First-principles data

monoclinic MoW3Se2Te6 [Pm], (001)-plane biaxial strain: -4.5%
functional: LDA
electronic DOS in a window of about ±0.4 eV centered on the Fermi energy: 0.309 states/eV per atom

CdZnSnGeO6 [R3], +5.4% shear strain between [0001] and [1-100]
functional: GGA-PBEsol
mean nearest-neighbour distance: 1.969 Å
minimum first-shell distance around O: 1.910 Å
longest O bond length in the first coordination shell: 2.419 Å

MgRu6As2P2 [Amm2], +2% biaxial strain in the (001) plane
functional: LDA
electronic DOS in a window of about ±0.4 eV centered on the Fermi energy: 0.652 states/eV per atom

tetragonal Ru5Nb2Ta3 [P4/mmm]
functional: GGA-PBEsol
calculated energy gap: 0.0 eV

trigonal Hg2SSe [P3m1]
functional: GGA-PBE
lowest optical-branch frequency at the BZ center (negative for an imaginary mode): 22.02 cm⁻¹

orthorhombic AlInAsSb [Pmm2], (001)-plane biaxial strain: -1%
functional: GGA-PBE
longest Al bond length in the first coordination shell: 2.665 Å
strain perpendicular to the (001) plane: 1.001 %

hexagonal ZnK6S4 [P63mc], +0.75% uniaxial strain parallel to [11-20]
functional: GGA-PBE
average volume per atom: 30 Å³/atom

tetragonal CuKH3 [I4/mcm], +1.2% uniaxial strain parallel to [110]
functional: GGA-PBEsol
calculated energy gap: 0.0 eV

trigonal GeScSb3Te7 [P3m1]
functional: r²SCAN
hole eff. mass (directional harmonic avg.): 0.087 m_0

rhombohedral Zn5SSe2Te2 [R3m]
functional: PET-MAD-S 1.6 (machine-learned potential)
elastic stiffness constant C44: 25.02 GPa

β-MgCl2
functional: r2SCAN+rVV10
average volume per atom: 22 Å³/atom
lab value: volume = 22.68 Å³/atom (diffraction)

trigonal Zn3SSeTe [P3m1]
functional: B3LYP
calculated energy gap: 1.6 eV

PtTe2 [P-3m1], +1% biaxial strain in the (10-10) plane
functional: r2SCAN+rVV10
remark: doubtful
Fermi-surface average of v_F: 5.392 10⁵ m/s

orthorhombic Ti2ZrHfO8 [Cmm2], +1% strain along [100], no Poisson relaxation
functional: r²SCAN
mean nearest-neighbour distance: 1.979 Å
minimum first-shell distance around Zr: 2.081 Å
longest Zr bond length in the first coordination shell: 2.107 Å

xenotime-type ScPO4, +0.75% uniaxial strain parallel to [110]
functional: GGA-PBEsol
remark: without LO-TO splitting
maximum zone-center phonon frequency (no LO-TO splitting): 1053 cm⁻¹

PtPdTe2Se2 [P3m1], +1% uniaxial strain along [11-20]
functional: PET-MAD-S 1.6 (machine-learned potential)
average volume per atom: 23 Å³/atom

Cd2STe [P3m1], +1% uniaxial strain along [11-20]
functional: GGA-PBEsol
strain energy: 0.272 meV/atom
σ (uniaxial, tension positive): 0.356 GPa

FeNiCl4 [C2/m]
functional: rev-vdW-DF2
cell parameter a: 11.62 Å
b lattice parameter: 3.470 Å
unit cell dimension c: 6.060 Å
mass density: 3.538 g/cm³
mean nearest-neighbour distance: 2.407 Å
conventional unit cell angle β: 100.1 deg

Ga4SbAs3 [P-43m], on the lattice of In4SbAs3
functional: GGA-PBEsol
remark: doubtful
polycrystalline longitudinal sound velocity: 3.447 km/s
transverse sound velocity v_t of the polycrystalline aggregate: 2.360 km/s
Debye temperature from elastic wave velocities: 246.8 K

monoclinic FeMnP2S6 [C2]
functional: optB88-vdW
electronic DOS in a window of about ±0.2 eV centered on the Fermi energy: 0.691 states/eV per atom
near-E_F spin polarization: -7.73 %
max. atomic spin moment m_s: 4.063 μ_B

orthorhombic TiZrPb2O6 [Amm2]
functional: r²SCAN
remark: doubtful
hole eff. mass (directional harmonic avg.): 0.622 m_0

CuRh2N2Cl2 [R3m], +2.25% biaxial strain in the (11-20) plane
functional: GGA-PBEsol
cell parameter a: 6.279 Å
unit cell dimension c: 17.63 Å
mass density: 6.230 g/cm³
mean nearest-neighbour distance: 2.073 Å
minimum first-shell distance around Cl: 2.277 Å
strain perpendicular to the (11-20) plane: -1.998 %

rhombohedral AlTi5SiC3 [R3m]
functional: vdW-DF-C09
electronic DOS in a window of about ±0.2 eV centered on the Fermi energy: 0.333 states/eV per atom

WSSe, sheet, -1.6% biaxial strain in its plane
functional: HSE06@PBE
calculated direct gap E_g,dir: 2.445 eV

In6P5N [P31m]
functional: HSE06
calculated energy gap: 0.7 eV

hexagonal ScN [P63mc], same cell size and shape as InN
functional: LDA
G_Hill: 53.43 GPa
Young's modulus (Voigt–Reuss–Hill average): 137.5 GPa
elastic stiffness constant C11: 192.9 GPa
elastic stiffness constant C12: 84.41 GPa
elastic stiffness constant C13: 73.73 GPa

GeSi4C5 [P3m1]
functional: GFN1-xTB (tight binding)
average volume per atom: 11 Å³/atom

LiFeAs2O7 [C2]
functional: PBE+U
ΔE_f: -1.8 eV per atom

tetragonal Co9NbTa2 [P4/mmm], +0.75% uniaxial strain parallel to [110]
functional: GGA-PBE
average volume per atom: 12 Å³/atom

BaSe2 [I4/mmm]
functional: GGA-PBEsol
remark: doubtful: it relaxed to a cell whose proportions differ from the given one's by over 8%
average volume per atom: 32 Å³/atom
lab value: BaSe2 (C2/c): volume = 33.10 Å³/atom (diffraction)

Bi2Te3, two-dimensional crystal
functional: HSE06@PBE
ionization energy: 5.6 eV

tetragonal BAlN2 [P-4m2]
functional: PBE+D3(BJ)
remark: doubtful
hole eff. mass (directional harmonic avg.): 0.726 m_0